Calculated properties

We ran DFT-r2SCAN on a neutral C vacancy defect in Ti2TaV3C4 in #166 (at the C-rich extreme) and found that its formation energy is 2.40 eV.

When Ba2Te3Se3 in Cm is calculated with DFT-r2SCAN, the density is 5.81 g/cm³, the energy above competing phases is 16 meV/atom and the cohesive energy is 3.51 eV/atom.

We ran DFT-r2SCAN on Hf9N10 in C2/m and found that its shear modulus is 173 GPa and its Young's modulus is 423 GPa.

When VRh6Zn5 in Cmmm is calculated with DFT-r2SCAN, the formation energy is -0.51 eV per atom.

When Cs3GdSc2O6 in #12 is calculated with DFT-r2SCAN, the density is 6.01 g/cm³, the energy above competing phases is 92 meV/atom and the cohesive energy is 5.39 eV/atom.

We ran DFT-r2SCAN on the (011) surface of Zr6O11 in Pmm2 and found that its surface energy is 1.39 J/m².

Experimentally, CuMnO2 (C2/m) has a volume of 11.38 Å³/atom (diffraction). When crednerite CuMnO2 is calculated with r2SCAN+U, the volume is 11.6 Å³ per atom.

When CuCdAlS3 in #8 is calculated with DFT-HSE06, the calculated band gap is 1.93 eV.

We ran DFT-HSE06 on Mg4Ni3Ga2O10 in P-1 and found that its magnetic moment is 0.00 μB per atom.

When TiVB3 in #63 is calculated with DFT-r2SCAN, the volume is 8.7 Å³ per atom.

When LuAu3O6 in C2/m is calculated with DFT-r2SCAN, the density is 10.30 g/cm³, the energy above competing phases is -25 meV/atom and the cohesive energy is 4.28 eV/atom.

We ran DFT-r2SCAN on Lu4Mn4B13C3(1 0 2) surface in #6 and found that its surface energy is 2.76 J/m².